intermetallic Pt₂Ga₃ (P3̄m1, no. 164) (biaxially strained by +0.75% in the (0001) plane) was studied in PET-MAD-S 1.6 (machine-learned potential), where its cell volume per atom equals 16.5 Å3/atom. In the lab, unstrained Pt2Ga3 (P-3m1) shows a volume of 15.95 Å³/atom (diffraction).
Within GGA-PBEsol, zinc-blende GaP (at 1 GPa) is found to have a cell volume per atom of 19.8 Å3/atom. In experiments on GaP (F-43m) at ambient pressure, the volume is 20.24 Å³/atom (diffraction).
H₂CdO₂ (P3̄m1, no. 164) (biaxially strained by -0.8% in the (0001) plane) was studied in PBE+D3(BJ), where its cell volume per atom equals 10.0 Å3/atom. Experimentally, unstrained H2CdO2 (Cm) has a volume of 9.85 Å³/atom (diffraction).
ScF₃ (scandium fluoride) (Pm3̄m, no. 221) was studied in AM05, where its cell volume per atom equals 16.5 Å3/atom. Measurements on it find a volume of 16.15 Å³/atom (300 K, diffraction).
GaAl3N4 (P3m1) was studied in PET-MAD-S 1.6 (machine-learned potential), where its cell volume per atom equals 10.7 Å3/atom.
ordered Ta₀.₇₅Nb₀.₂₅C (P4/mmm, no. 123) was studied in r²SCAN, where its cell volume per atom equals 11.1 Å3/atom.
intermetallic AgCd (Pm3̄m, no. 221) was studied in r²SCAN, where its cell volume per atom equals 18.7 Å3/atom. When it is measured, the volume is 18.46 Å³/atom (diffraction).
Within GGA-PBEsol, Cu3Au-type Cu₃Pd (biaxially strained by +0.8% in the (001) plane) is found to have a cell volume per atom of 12.3 Å3/atom. As measured, unstrained Cu3Pd (Pm-3m) has a volume of 12.56 Å³/atom (diffraction).